First-principles data

compound, symmetry, method, volume [Å³ per atom], measured
Rh₂Ni₅Mn, "Pbam, No. 55", r2SCAN, 11.9, -
MoU₃Cs₂O₁₂, "R-3m, No. 166", r2SCAN+U, 18.4, -
C₂H₁₀N₂OS₃W, "P2₁/c, No. 14", r2SCAN+rVV10, 11.3, "volume = 11.75 Å³/atom (293 K, diffraction)"
La2Au4SnSb, P-3m1, r2SCAN, 24.2, -
Al₅RuFe₄, "P4/mmm, No. 123", r2SCAN, 12.7, -
TaCrAlO₆, "P4₂nm, No. 102", r2SCAN+U, 10.0, -
quadruple perovskite Fe₄CdCu₃O₁₂, -, r2SCAN+U, 9.9, -
Ni3Sn-type InTi₃, -, r2SCAN, 18.0, -
Hf2Ti3Rh, R-3m, r2SCAN, 17.9, -
alpha-P₄S₅, -, r2SCAN+rVV10, 23.8, P4S5 (P21/m): volume = 23.20 Å³/atom (diffraction)
AuNaS₃, "C2/c, No. 15", r2SCAN, 24.2, -
WTiTlO₅F, "Ima2, No. 46", r2SCAN, 15.1, -
Cr₄V₂Si₅, "Ibam, No. 72", r2SCAN, 12.2, -
Ru₂BaXe₅F₂₂, "Fmmm, No. 69", r2SCAN, 19.0, -
C11H13BrO2Se, Cc, r2SCAN+rVV10, 10.2, -
U5Mo10B24, Pmmn, r2SCAN, 10.5, volume = 10.43 Å³/atom (diffraction)
Rb₂TaI₆O₁₈, "R-3, No. 148", r2SCAN, 16.4, -
SnAgYS₃, "Pnma, No. 62", r2SCAN, 24.2, -
U₃Ag₂S₈, "C2/m, No. 12", r2SCAN+rVV10, 24.5, -
Mg3HfFe8, R3m, r2SCAN, 14.4, -
ThEuAs₂, "R-3m, No. 166", r2SCAN+rVV10, 27.7, -
Co₂WB₄, "Immm, No. 71", r2SCAN, 8.1, -
NiTmC₂, "Amm2, No. 38", r2SCAN, 11.6, -
K4MgU3N8, R-3m, r2SCAN, 16.3, -
SnGa, "Pm-3m, No. 221", r2SCAN, 22.8, -
La₂RaH₈, "Immm, No. 71", r2SCAN, 13.5, -
AgPd₂B, "R-3m, No. 166", r2SCAN, 14.1, -
Au₈Cu₄Y, "I4/mmm, No. 139", r2SCAN, 16.6, -
UMn4P2, P42/mnm, r2SCAN, 15.1, -
CoSbO₂I, "P2₁/m, No. 11", r2SCAN+U+rVV10, 20.2, -
RbHIF₇, "P-1, No. 2", r2SCAN, 14.9, -
Be₂UBa₂As₄, "C2/m, No. 12", r2SCAN, 24.7, -